Simulation summary

Li$_2$WO$_4$-I by DFT (PBE) → unit-cell parameter a 14.559 Å, cell length c 9.703 Å [measured: a = 14.361, c = 9.602 Å (phenakite type, single crystal, X-ray diffraction)]
RbAuI$_3$ [C2/m] by B3LYP (remark: it relaxed far from the starting structure) → unit-cell parameter a 13.473 Å, b-axis length 8.202 Å, cell length c 9.901 Å, β 112.71 ° [measured: a = 13.447, b = 7.873, c = 8.767 Å (single crystal, 200 K, single-crystal X-ray diffraction, on the paper's own axes)]
Td-WTe$_2$ by revPBE+D3 → unit-cell parameter a 3.471 Å, b-axis length 6.243 Å, cell length c 13.163 Å [measured: a = 3.496, b = 6.282, c = 14.073 Å (orthorhombic Td, earlier experimental lattice parameter, on the paper's own axes)]
tremolite (Ca$_2$Mg$_5$Si$_8$O$_{22}$(OH)$_2$) by r²SCAN+rVV10 → unit-cell parameter a 9.783 Å, b-axis length 17.980 Å, cell length c 5.265 Å, β 104.88 °
full-Heusler Ru$_2$TiSi by DFT (r2SCAN) → unit-cell parameter a 5.968 Å [measured: a = 5.96 Å (L2_1, powder, XRD Rietveld refinement)]
PbFCl-type LaOCl by HSEsol → unit-cell parameter a 4.073 Å, cell length c 6.840 Å [measured: a = 4.119, c = 6.883 Å]
Na2Ti6O13 [C2/m] by r²SCAN+D3 → unit-cell parameter a 15.005 Å, b-axis length 3.718 Å, cell length c 9.180 Å, β 98.80 °
LuIr$_2$ [Fd-3m] by DFT (r2SCAN) → unit-cell parameter a 7.469 Å [measured: a = 7.453 Å (diffraction)]
antifluorite K$_2$O by MS2 → unit-cell parameter a 6.378 Å [measured: a = 6.436 Å (anti-fluorite, 298 K)]
Cs$_3$Sb$_2$Br$_9$ [P-3m1] by r²SCAN+D3 → unit-cell parameter a 7.873 Å, cell length c 9.709 Å [measured: a = 7.902, c = 9.712 Å (layered vacancy-ordered perovskite, 300 K, powder XRD)]
Ir$_2$S$_3$ [Pbcn] by hybrid DFT (HSE06) → unit-cell parameter a 8.447 Å, b-axis length 5.998 Å, cell length c 6.140 Å
B$_6$P [R-3m] by optB86b-vdW → unit-cell parameter a 5.993 Å, cell length c 11.839 Å [measured: a = 5.984, c = 11.85 Å (rhombohedral)]
HoMnO$_3$ [P6$_3$cm] by PBE0 → unit-cell parameter a 6.097 Å, cell length c 11.366 Å [measured: a = 6.136, c = 11.42 Å (hexagonal, LuMnO3 type, 298 K, cooled from 1100 °C, X-ray diffraction)]
Ni$_3$S$_4$ [Fd-3m] by DFT (r2SCAN) → unit-cell parameter a 9.420 Å [measured: a = 9.48 Å]
K$_2$Zn(CN)$_4$ [Fd-3m] by HSE06+D3 → unit-cell parameter a 12.446 Å [measured: a = 12.565 Å (spinel)]
blue bronze K$_3$Mo$_{10}$O$_{30}$ by DFT (PBEsol) → unit-cell parameter a 18.543 Å, b-axis length 7.530 Å, cell length c 10.029 Å, β 118.91 °
Mn$_2$O$_3$ [Pbca] by revPBE → unit-cell parameter a 9.533 Å, b-axis length 9.558 Å, cell length c 9.537 Å [measured: a = 9.408, b = 9.449, c = 9.374 Å (2 K, neutron powder diffraction, on the paper's own axes)]
tetragonal BiOCl [P4/nmm] by revPBE (remark: it relaxed far from the starting structure) → unit-cell parameter a 3.925 Å, cell length c 10.138 Å [measured: a = 3.892, c = 7.376 Å (tetragonal, powder, XRD)]
PbFeO(BO$_3$) [Pnma] by MS2 → unit-cell parameter a 6.827 Å, b-axis length 5.851 Å, cell length c 8.039 Å [measured: a = 6.984, b = 5.974, c = 8.345 Å (diffraction, on the paper's own axes)]
LuCo$_3$B$_2$ [P6/mmm] by optB86b-vdW → unit-cell parameter a 4.909 Å, cell length c 3.012 Å [measured: a = 4.959, c = 3.035 Å (diffraction)]
ZnCr$_2$O$_4$ [Fd-3m] by DFT (LDA) → unit-cell parameter a 8.163 Å [measured: a = 8.319 Å (X-ray powder diffraction)]
pyrite-type PtSb$_2$ by vdW-DF3-opt2 → unit-cell parameter a 6.520 Å [measured: a = 6.44 Å (pyrite type)]
monoclinic Cu$_2$SnS$_3$ by DFT (PBE) → unit-cell parameter a 6.711 Å, b-axis length 11.621 Å, cell length c 6.739 Å, β 109.68 ° [measured: a = 6.653, b = 11.537, c = 6.665 Å (single crystal, single-crystal X-ray diffraction, on the paper's own axes)]
O'3-NaNiO$_2$ by revPBE → unit-cell parameter a 5.569 Å, b-axis length 2.873 Å, cell length c 5.706 Å, β 111.67 ° [measured: a = 5.321, b = 2.844, c = 5.582 Å (powder diffraction, on the paper's own axes)]